In the lab, Ca2ZnN2 (I4/mmm) shows a volume of 16.26 Å³/atom (diffraction). PET-OMat-S (machine-learned potential) predicts that monoclinic Ca2ZnN2 (space group No. 12) has a mean atomic volume of 17 Å³ per atom. DFT-HSE06 gives orthorhombic Ba2Bi2O7 (space group No. 74) a mean atomic volume of 16 Å³ per atom. MACE-MPA-0 (machine-learned potential) predicts that LaIrH6 (space group R-3m) (+2.4% biaxial strain in the (11-20) plane) has a mean atomic volume of 10 Å³ per atom. MS1 predicts that Sn2GeSi (space group R3m) has a mean atomic volume of 28 Å³ per atom. GFN1-xTB (tight binding) predicts that Al4GaP4As (space group Imm2) has a mean atomic volume of 22 Å³ per atom. DFT-HSE06 predicts that trigonal NbWSi2C4 (space group No. 156) has a mean atomic volume of 12 Å³ per atom. BEEF-vdW predicts that cubic ordered Hf0.5Zr0.5Ta2 (space group No. 216) has a mean atomic volume of 20 Å³ per atom. r2SCAN+rVV10 gives rhombohedral Sc2PbTiO6 (space group No. 146) (+1.2% biaxial strain in the (0001) plane) a mean atomic volume of 12 Å³ per atom. DFT-r2SCAN predicts that hexagonal Ir2B (space group No. 194) has a mean atomic volume of 12 Å³ per atom. DFT-PBEsol gives rhombohedral CaBiO3 (space group No. 146) a mean atomic volume of 15 Å³ per atom. DFT-r2SCAN predicts that rhombohedral TlNiF6 (space group No. 148) has a mean atomic volume of 13 Å³ per atom. When LiAg2In (Fm-3m) is measured, the volume is 17.72 Å³/atom (diffraction). DFT (LDA) predicts that Heusler LiAg2In (space group Fm-3m) has a mean atomic volume of 17 Å³ per atom. HISS+SOC predicts that chalcopyrite CuGaTe2 (space group I-42d) (+1% uniaxial strain along [100]) has a mean atomic volume of 27 Å³ per atom. DFT-PBEsol predicts that HfPdCuGe2 (space group I-4m2) has a mean atomic volume of 16 Å³ per atom. DFT (LDA) gives cubic ScFe (space group No. 221) a mean atomic volume of 14 Å³ per atom. r2SCAN+SOC gives tetragonal BaCuAl3 (space group No. 107) a mean atomic volume of 22 Å³ per atom.